1. Ge2PbSi (P3m1), pressurized to 4.5 GPa: DFT-PBEsol cell volume per atom 25.1 A^3/atom
2. SnTi2O6 (C2): WC cell volume per atom 16.7 A^3/atom
3. CdPb5Te6 (C2/m): PET-MAD-S 1.6 (machine-learned potential) cell volume per atom 33.9 A^3/atom
4. AgAsSe2 (R-3m): SevenNet-l3i5 (machine-learned potential) cell volume per atom 22.0 A^3/atom; vs lab value: volume 22.54 Å³/atom (diffraction)